First-principles data

With GGA-PBE, we obtain for a (1 1 0)-oriented cubic OsMnVZr surface (F-43m) (8.8 Å slab) (remark: doubtful) a work function Φ of 4.25 eV. With HSE06@PBE, we obtain for a sheet of PbSe (Cmcm) (2 layers) a calculated smallest direct gap of 1.565 eV. Experiment gives bulk PbSe (rocksalt, Fm-3m) a smallest direct gap of 0.29 eV (300 K). With GGA-PBEsol, we obtain for phosphorus incorporated on the carbon sublattice (P<sub>C</sub>) (next to 6 Ta) in monoclinic tetratantalum hafnium pentacarbide (C2/m) (substituted fraction x = 1/15) a substitution energy of 1.60 eV. Calculations on monoclinic TiGeSi (C2/c) with GGA-PBEsol yield a near-Fermi-level density of states (DOS, window half-width ≈ 0.2 eV) of 0.370 states/eV per atom. With HSE03, we obtain for the (0001) facet of quartz (silicon(IV) oxide) (P3<sub>1</sub>21) (5.5 Å slab) a calculated energy gap of 4.76 eV. Experimentally, bulk SiO2 (quartz, P3121) has a band gap of 9.0 eV (approximate). With AM05, we obtain for the (110) surface of delta-TiH2 (Fm-3m) (7.7 Å film) (remark: doubtful: it includes the strain energy of another functional's geometry) a γ<sub>surf</sub> of 1.86 J m⁻². With GGA-PBEsol, we obtain for a neutral bismuth self-interstitial (Bi<sub>i</sub>) in rhombohedral BiSc<sub>2</sub>LaO<sub>6</sub> (R3) (30-atom simulation cell, with respect to the elemental phases) an energy of formation of 5.96 eV. With HSE06@PBE, we obtain for hexagonal MoSSe (P-6m2) ((0001) biaxial strain, ε<sub>∥</sub> = +2%) (remark: doubtful: the step to a band edge, which was taken from another method's bands, may not hold here) a calculated width of the largest electronic gap close to E<sub>F</sub> of 0.937 eV and a calculated occupied-unoccupied gap of 0.937 eV. Experiment gives MoSSe (P3m1) an optical gap of 1.78 eV (film, 1 layer, 0 K, photoluminescence of the neutral exciton). Calculations on TiSiC2 (R3m) with GGA-PBE (remark: without LO-TO splitting) yield a highest phonon wavenumber at q = 0 (without LO–TO splitting) of 739 cm⁻¹. Calculations on a (1 0 0)-oriented orthorhombic iridium monosilicide surface (8.3 Å slab) with GGA-PBE yield a work function Φ of 4.99 eV. Experiment gives IrSi (Pnma) a work function of 5.08 eV (photoemission in UHV). With GGA-PBE, we obtain for a (11-20)-oriented rhombohedral FePd surface (R-3m) (5.4 Å slab) a near-Fermi-level density of states (DOS, window half-width ≈ 0.2 eV) of 0.878 states/eV per atom, a spin polarisation in the vicinity of the Fermi level of -67.69 % and a maximum spin magnetic moment on a single atom of 2.992 μ_B. With GGA-PBEsol, we obtain for a (11-20)-oriented trigonal In<sub>2</sub>NP surface (P3m1) (7.6 Å slab) a valence band maximum below the vacuum level of 5.25 eV. Calculations on orthorhombic Ag<sub>2</sub>CS<sub>3</sub> (Cmc2<sub>1</sub>) with SevenNet-0 (machine-learned potential) yield an isotropic shear modulus μ (Hill approximation) of 7.27 GPa, a polycrystalline Young's modulus (Hill) of 19.73 GPa, a Γ-point frequency of the computational cell's topmost phonon branch of 860.4 cm⁻¹, a ν (Hill average) of 0.357, a polycrystalline longitudinal sound velocity of 2.747 km s⁻¹ and an aggregate shear-wave velocity V<sub>S</sub> of 1.295 km s⁻¹. With GGA-PBEsol, we obtain for minium (lead tetroxide) a calculated width of the largest electronic gap close to E<sub>F</sub> of 1.178 eV and a calculated occupied-unoccupied gap of 1.178 eV. Measurements on it find a band gap of 2.1 eV (n-type). With GGA-PBEsol, we obtain for CoNiGeSi (P21) a cell parameter a of 4.513 Å, a b of 4.498 Å, a cell parameter along the c axis of 4.525 Å, a calculated density of 7.894 g/cm3, an average nearest-neighbor distance of 2.347 Å and a lattice parameter β (conventional cell) of 90.44 degrees. With PET-MAD-S 1.6 (machine-learned potential), we obtain for tetragonal CuAgNa<sub>2</sub>I<sub>4</sub> (P-42m) a cell volume per atom of 36.6 Å³/atom.